DFT results

| compound | space group | case | experiment | theory | result |
|---|---|---|---|---|---|
| RePN3 | C2/c | - | - | r²SCAN | computed min. direct gap 0.69 eV |
| MoTaBa2O6 | Fm-3m | - | - | r2SCANh | cell volume per atom 14 A^3/atom |
| LaTiO3 | R-3c | u: 6.0, double counting: following, kelvin: 600 | LaTiO3 (Pnma): band gap 0.1 eV (300 K, optical conductivity) | PBEsol+DMFT at 600 K with U = 6 eV, paramagnetic | DMFT-calculated electronic gap of the paramagnet 0.0 eV; ratio of the DMFT effective mass to the band mass 3.4; Sommerfeld constant per formula unit calculated within DMFT 25.4 mJ/(mol K²); max. long-lived local moment m_z (DMFT, PM phase) 0.7 μ_B; largest equal-time local moment along one axis in DMFT 1.33 μ_B |
| thorium nitride fluoride (ThNF) | P4/nmm | - | - | r²SCAN | total magnetic moment per atom 0.0 μ_B/atom |
| calcium fluoroberyllate (CaBeF4) | I41/amd | - | - | r2SCAN+rVV10 | shear modulus G 31 GPa; E 82 GPa |
| AlRh4Mn2Sb | P4/mmm | - | - | r²SCAN | ΔH_f -0.7 eV/atom |
| TiCs2O2S | Cmcm | - | - | r2SCANh | cell volume per atom 23 A^3/atom |
| CuPN2 | P42/mmc | - | - | GGA-PBE | calculated density 4.70 g cm⁻³; decomposition energy (negative if stable) 175 meV/atom; atomisation energy per atom 4.39 eV/atom |
| CuCo9Fe6 | P4/mmm | - | - | r²SCAN | spin polarization ratio at the Fermi energy (absolute value) 26 %; FM stabilisation energy against the most favourable competing order 218 meV per magnetic atom |
| NiKTe | P4/nmm | - | - | r2SCAN+rVV10 | ΔH_f -0.5 eV/atom |
| TiGdNaO4 | P4/nmm | - | - | GGA-PBE | cell volume per atom 13 A^3/atom |
| Zn8Ni9La2 | R-3m | - | - | r²SCAN | total magnetic moment per atom 0.0 μ_B/atom |
| BaYMn2O6 | Fm-3m | - | BaYMn2O6 (P2): volume 11.58 Å³/atom (diffraction) | r²SCAN | cell volume per atom 11 A^3/atom |
| AuBiTe | C2/c | - | - | r2SCAN+rVV10 | cell volume per atom 28 A^3/atom |
| FeLi2O3 | Fdd2 | - | - | HSE06 | ΔH_f -1.7 eV/atom |
| Cs2BaXeO6 | Fm-3m | - | - | r²SCAN | computed energy band gap 2.7 eV |
| Ni2CuKS4 | I-4m2 | - | - | r²SCAN | calculated density 3.80 g cm⁻³; decomposition energy (negative if stable) 125 meV/atom; atomisation energy per atom 3.76 eV/atom; D(E_F) 0.70 per eV per atom |
| lithium thioantimonate (Li3SbS4) | P-43m | - | - | GGA-PBE | computed min. direct gap 2.65 eV |
| ZnPtF6 | R-3 | - | - | HSE06 | ΔH_f -1.9 eV/atom |
| ferric titanate (Fe2TiO5) | C2/c | - | Fe2TiO5 (Cmcm): band gap 2.2 eV (n-type) | HSE06 | computed energy band gap 3.5 eV |
| Ag2BaO4 | P42/mmc | - | - | r2SCAN+rVV10 | total magnetic moment per atom 0.0 μ_B/atom |
| NbKrBr5 | P-1 | - | - | HSE06 | computed min. direct gap 2.58 eV |
| NaFe(SO4)2 | C2/m | - | - | r2SCAN+U | calculated density 3.05 g cm⁻³ |
| vanadium monoxide (VO) | Fm-3m | - | VO (face-centred cubic, NaCl type, Fm-3m): formation enthalpy -432 kJ/mol (298 K) | PBE+U | ΔH_f -2.1 eV/atom |
| CoNaKO3 | P21 | - | - | r2SCAN+rVV10 | maximum on-site magnetic moment 2.78 μ_B; saturation magnetic polarisation J_s 0.00 T; FM stabilisation energy against the most favourable competing order -317 meV per magnetic atom |
| Re2SbO6 | C2/c | - | - | GGA-PBE | calculated density 8.76 g cm⁻³; decomposition energy (negative if stable) 16 meV/atom; atomisation energy per atom 5.59 eV/atom; D(E_F) 0.26 per eV per atom |
| CsFeO2 | Fd-3m | - | - | r2SCAN linear response, Monte Carlo | AFM transition temperature T_N from linear-response J_ij 1187 K |
| Nb2RuCsS3 | Pm | - | - | r2SCAN+rVV10 | cell volume per atom 24 A^3/atom |
| barium titanium selenide (BaTiSe3) | P63/mmc | - | - | GGA-PBE | cell volume per atom 26 A^3/atom |
| Cu2N2ICl | Pmn21 | - | - | HSE06 | computed min. direct gap 2.75 eV |
| PaInF6 | P42/m | - | - | HSE06 | computed min. direct gap 2.87 eV |
| Cu2TlS2 | I4/mmm | - | - | r2SCAN+rVV10 | calculated density 7.01 g cm⁻³; decomposition energy (negative if stable) -27 meV/atom; atomisation energy per atom 3.71 eV/atom; D(E_F) 0.50 per eV per atom |